Formula; Space group; Case; Method; Volume [Å^3/atom]; measured
CoPdF4; Cmmm; -; PBE; 13.3; -
CdInGaSe4; I-4; -1.5% biaxial strain in the (110) plane; r2SCAN; 26.9; -
BaTm2MnO5; I4/mcm; -; PBE+U; 13.8; -
carobbiite (potassium fluoride); -; at 10 GPa; r2SCAN; 15.7; KF (Fm-3m) at ambient pressure: volume = 19.11 Å³/atom (diffraction)
Ca3HgCu2O6; P2/m; -; LDA; 12.1; -
ordered Mg0.5Zn0.5O; R-3m; -2.25% uniaxial strain along [0001]; PBE+U+D3(BJ)-ATM; 9.5; -
nickel oxide (NiO); R-3m; -; SevenNet-l3i5 (machine-learned potential); 9.4; NiO (Fm-3m): volume = 9.12 Å³/atom (diffraction)
CdZn9; Amm2; at 7.5 GPa; r2SCAN; 13.9; -